cubic perovskite yttrium orthoaluminate (Pm-3m) was studied in PBEsol, where its ν_VRH equals 0.222, its longitudinal sound velocity v_l (polycrystalline) equals 8.679 km/s, its v_t (polycrystal) equals 5.191 km/s, its θ_D from the mean sound velocity equals 795.1 K and its direction-averaged hole mass m_h (harmonic mean) equals 0.725 mₑ. In the lab, YAlO3 (Pnma) shows a longitudinal speed of sound of 8.127 km/s (isotropic value from measured K). In the lab, YAlO3 (perovskite structure, Pnma) shows a transverse speed of sound of 4.57 km/s (polycrystal).